Calculated properties

At the PBE+D3 level, rutile SnO2 (#136) (+1% biaxial strain in the (001) plane) shows a strain energy per atom of 2.004 meV/atom and a ⟨σ∥⟩ (tension positive) of 2.500 GPa.
At the MACE-MPA-0 (machine-learned potential) level, cubic K2CaZrO4 (potassium calcium zirconium oxide) (#216) shows an atomic volume of 27.3 Å³ per atom.
At the WC level, a 2D form of Hf3S4Se2 (+0.75% biaxial strain in its plane) (remark: doubtful) shows an ionisation energy of 5.96 eV.
According to GGA-PBEsol, a 2D form of Zr3SSe2Te3 (remark: doubtful) has an E_vac − EF of 5.09 eV.
At the r²SCAN level, Ti2Pt2SiGe (P-4m2) (-3.6% uniaxial strain along [100]) shows an atomic volume of 17.0 Å³ per atom.
At the SevenNet-0 (machine-learned potential) level, monoclinic MoP2 (molybdenum phosphide) (#12) shows a Voigt–Reuss–Hill shear modulus of 44.75 GPa, a VRH Young's modulus of 123.7 GPa, an isotropic Poisson ratio (VRH) of 0.382, a vL (polycrystal) of 6.268 km s⁻¹, a S-wave velocity of the polycrystalline material of 2.742 km s⁻¹ and a Debye characteristic temperature from elastic data of 376.5 K.
At the PBE+D3(BJ) level, tetragonal Cu2InAlS4 (copper indium aluminum sulfide) (#82) (-1% biaxial strain in the (001) plane) shows a strain energy per atom of 0.944 meV/atom and a ⟨σ∥⟩ (tension positive) of -0.776 GPa.
According to PET-OMAD-S (machine-learned potential), thortveitite (Sc2Si2O7) (remark: without LO-TO splitting) has a maximum zone-center phonon frequency (no LO-TO splitting) of 1128 1/cm.
According to GGA-PBEsol, orthorhombic ordered VSe0.5S0.5 (#59) (-0.8% biaxial strain in the (010) plane) has a largest S–ligand distance in the first coordination shell of 2.316 angstrom and an out-of-plane strain ε⊥ for the (010) orientation of 0.561 %.
At the r²SCAN level, rock-salt SnSe (#225) shows an atomic volume of 27.2 Å³ per atom. Experimentally, it has a volume of 27.27 Å³/atom (diffraction).
At the non-SCC DFTB (tight binding) level, 3C-SiC (#216) shows a relative energy vs. the P63mc polymorph of -5.36 meV/atom.
At the PET-OMat-S (machine-learned potential) level, CrFePt2Ni4 (Pmmm) shows an E_form of -0.15 eV per atom.
According to LDA, trigonal Ga2AlN3 (gallium aluminum nitride) (#156) (-1.2% uniaxial strain along [11-20]) has a mean lateral strain ε_lat of 0.296 %.
According to GGA-PBEsol, orthorhombic Ag-Cu-Al compound Ag3Cu4Al5 (#35) (at 20 GPa) has a largest Al–ligand distance in the first coordination shell of 3.073 angstrom and a volumetric change of -12.24 %.
According to MACE-MPA-0+D3(BJ) (machine-learned potential), rhombohedral AgLiCl2 (silver lithium chloride) (#166) (-0.5% uniaxial strain along [0001]) (remark: without LO-TO splitting) has a maximum zone-center phonon frequency (no LO-TO splitting) of 290 1/cm.
According to rev-vdW-DF2, hexagonal MoReTe4 (molybdenum rhenium telluride) (#187) has a crystal density of 8.586 g/cm³, a mean distance to the closest neighbouring atom of 2.718 angstrom, a unit cell dimension a of 3.594 angstrom, a lattice parameter c of 13.71 angstrom and a ⟨dNN⟩ (Te site, 3-fold coordination) of 2.718 angstrom.
According to rigid-ion Morse (force field), MgZnO2 (R3m) (-1.6% biaxial strain in the (0001) plane) has an atomic volume of 11.7 Å³ per atom.
At the GGA-PBEsol level, tetragonal TiNi4As2 (titanium nickel arsenide) (#136) (+3% uniaxial strain along [110]) shows a mean lateral strain ε_lat of -0.946 %.
At the r²SCAN level, YNbCoAu (Amm2) (-0.75% uniaxial strain along [001]) shows an electronic density of states near the Fermi level (within about 0.2 eV) of 0.467 states/eV per atom, an avg. Fermi velocity vF of 3.819 10⁵ m/s, a strain energy per atom of 0.202 meV/atom and a uniaxial normal stress (compression negative) of -0.294 GPa.
At the LDA level, trigonal Tl2BiAsSnS6 (#143) shows an atomic volume of 25.0 Å³ per atom.
At the HSE level, rhombohedral Al2S3 (aluminum sulfide) (#167) shows a calculated bandgap energy of 3.37 eV. Experiment gives Al2S3 (α, P61) a band gap of 4.1 eV (300 K).
According to PBE+U, orthorhombic LiSr2Fe3O6 (lithium strontium iron oxide) (#69) has a largest on-site spin moment of 3.620 μ_B.
At the LDA level, InGaN2 (P3m1) (-0.75% biaxial strain in the (0001) plane) shows an atomic volume of 12.9 Å³ per atom.
At the GGA-PBE level, CuWO3 (Pm-3m) shows an atomic volume of 11.7 Å³ per atom.
At the PET-OMat-S (machine-learned potential) level, rhombohedral ordered Ge0.75Si0.25 (#160) (+2.4% shear strain between [0001] and [11-20]) shows a lowest Γ-point phonon frequency excluding acoustic modes (imaginary reported as negative) of 65.25 1/cm.
At the GGA-PBEsol level, NbTaC2 (P4/mmm) shows an elastic stiffness c13 of 103.7 GPa, an elastic stiffness c33 of 810.9 GPa and an elastic stiffness c44 of 192.4 GPa.
According to GGA-PBE, trigonal GaAl2N3 (gallium aluminum nitride) (#156) has a unit cell dimension a of 3.158 angstrom, a lattice parameter c of 15.29 angstrom, a crystal density of 4.167 g/cm³ and a mean distance to the closest neighbouring atom of 1.918 angstrom.
According to RPBE, orthorhombic K2SbNbO6 (#25) (-3% biaxial strain in the (100) plane, other dimensions held) has an effective mass of electrons of 0.27 m₀.
At the PBE+D3 level, rock-salt CaO (#225) (remark: doubtful) shows a calculated minimum direct band gap of 4.023 eV. When it is measured, the smallest direct gap is 6.88 eV (NaCl type, single crystal, 2 K, direct gap at X point).
According to LDA (VWN), orthorhombic TaNb2N3 (tantalum niobium nitride) (#71) (at 2 GPa) has a calculated bandgap energy of 0.00 eV.
At the GW (G0W0@PBE) level, trigonal ordered Ga0.75Al0.25N (#156) shows a calculated minimum direct band gap of 3.358 eV. In experiments on Ga0.75Al0.25N (alloy, P63mc), the band gap is 3.95 eV (film, 106 nm, 300 K, spectroscopic ellipsometry).
According to SevenNet-0 (machine-learned potential), Li2TaSbO6 (R-3) has a K0 of 138 GPa.